Computed values

In the lab, CaF2 (Fm-3m) shows a band gap of 12.6 eV. At the HSE level, CaF2 [Fm-3m] shows a calculated E_gap of 9.5 eV. Measurements on bulk LiGe2N3 (Cmc21) find a band gap of 4.16 eV. According to HSE06+D3(BJ), the (110) surface of LiGe2N3 [Cmc21, orthorhombic] (t_film = 4.8 Å) has a calculated E_gap of 3.4 eV. At the LDA level, the (100) surface of ScB2N3 [C2/m] (10.9 Å film) (remark: doubtful: the gap is so narrow that the bands may be crossed or inverted) shows a calculated E_gap of 0.1 eV. At the optB88-vdW level, the (110) surface of GaAgAuCo [P4mm, tetragonal] (t_film = 8.2 Å) shows a calculated E_gap of 0.0 eV. When Mg0.5Zn0.5O (alloy) is measured, the band gap is 4.5 eV (film). According to GLLB-SC, the (11-20) surface of ZnMgO2 [R3m, rhombohedral] (t_film = 8.1 Å) has a calculated E_gap of 4.6 eV. As measured, bulk ZnSe (wurtzite, P63mc) has a band gap of 2.8 eV (300 K, direct). At the HSEsol level, the (10-10) surface of wurtzite zinc selenide [P63mc, hexagonal] (t_film = 13.8 Å) shows a calculated E_gap of 2.7 eV. At the PBE+rVV10L level, the (101) surface of NiCoSi4 [P4/mmm, tetragonal] (t_film = 6.2 Å) shows a calculated E_gap of 0.0 eV. According to LDA, a sheet of AlN has a calculated E_gap of 3.3 eV.